Task: estimate the AM05 result for TiV2Ru (F-43m) (at 6 GPa).
Answer: volume 13.2 Å³ per atom

Task: estimate the DFT-HSE06 result for Nb4Cu3 (P6/mmm).
Answer: volume 15.2 Å³ per atom

Task: estimate the SevenNet-0 (machine-learned potential) result for ScPdZn (Cmcm).
Answer: volume 17.4 Å³ per atom

Q: What does MACE-MPA-0 (machine-learned potential) give for Ga1 Pt1 V1 (P-62m)?
A: The volume is 14.7 Å³ per atom.

Task: estimate the DFT-r2SCAN result for As2 Pd1 Rb2 (Cmcm).
Answer: volume 31.0 Å³ per atom

Q: What does DFT-r2SCAN give for Ga1 O1 (F-43m)?
A: The volume is 13.6 Å³ per atom.

Task: estimate the r²SCAN+D3(BJ)+SOC result for Hf2TaSn (Ama2).
Answer: volume 20.2 Å³ per atom

Q: What does PET-OMat-S (machine-learned potential) give for β-BeO (+1% biaxial strain parallel to (110))?
A: The volume is 7.4 Å³ per atom.
Experiment gives unstrained BeO (P42/mnm) a volume of 6.97 Å³/atom (diffraction).

Task: estimate the DFT-r2SCAN result for ordered Sr0.8Ba0.2S (I4/mmm).
Answer: volume 28.8 Å³ per atom

Q: What does DFT-HSE06 give for Cd1 Mg3 S1 Te3 (R3m)?
A: The volume is 31.1 Å³ per atom.

Task: estimate the vdW-DF3-opt2 result for Nb2 S5 (C2/m).
Answer: volume 29.0 Å³ per atom

Q: What does PET-OMat-S (machine-learned potential) give for Cd1 F6 Rh1 (R-3)?
A: The volume is 14.8 Å³ per atom.

Q: What does HSE06+D3 give for Cl2 Si1 (Pnma)?
A: The volume is 29.4 Å³ per atom.
In the lab, Cl2 Si1 (C2/c) shows a volume of 30.35 Å³/atom (293 K, diffraction).

Q: What does HSE12 give for C15 TiCo2 (Fd-3m) (+3% biaxial strain in the (110) plane)?
A: The volume is 12.0 Å³ per atom.
Measurements on unstrained TiCo2 (Fd-3m) find a volume of 12.55 Å³/atom (diffraction).

Task: estimate the MS1 result for Al2 N4 Si1 Zn1 (Pm).
Answer: volume 10.4 Å³ per atom

Task: estimate the DFT-PBEsol result for Bi1 In1 O6 Sb1 Sc1 (R3) (at a pressure of 6 GPa).
Answer: volume 13.1 Å³ per atom

Q: What does DFT-r2SCAN give for Mg2 Sc1 Sn1 (P4/mmm) (+2.4% biaxial strain parallel to (001))?
A: The volume is 22.4 Å³ per atom.

Q: What does PET-MAD-S 1.6 (machine-learned potential) give for RbScF2Cl2 (P4/mmm)?
A: The volume is 23.2 Å³ per atom.

Task: estimate the PET-MAD-S 1.6+D3(BJ) (machine-learned potential) result for H6 I1 Na1 (R-3m) (remark: doubtful: it relaxed to a cell whose proportions differ from the given one's by over 8%).
Answer: volume 17.9 Å³ per atom

Q: What does DFT-PBEsol give for Co4 Ni1 Pd1 Sc6 (I4/mmm)?
A: The volume is 15.1 Å³ per atom.

Task: estimate the DFT-PBEsol result for MgCd7S8 (P3m1).
Answer: volume 24.4 Å³ per atom

Task: estimate the vdW-DF2 result for Ag1 Hf2 Pd1 (Fm-3m).
Answer: volume 20.3 Å³ per atom

Q: What does PET-OMAD-S (machine-learned potential) give for Ag1 In1 Te2 (C2/m)?
A: The volume is 26.1 Å³ per atom.
Measurements on Ag1 In1 Te2 (I-42d) find a volume of 33.02 Å³/atom (diffraction).

Q: What does optB86b-vdW give for Ir7 Os1 (Fm-3m)?
A: The volume is 14.3 Å³ per atom.